Compound, Space group, System, Method, net magnetization [μB/atom], lab value
MnFeAl₂, "P4/mmm, no. 123", "-1.5% [100] uniaxial strain, lateral dimensions fixed", PBE, 0.61, "unstrained MnFeAl2 (alloy, Pm-3m): saturation moment per atom = 0.4725 μB (5 K, vibrating sample magnetometry)"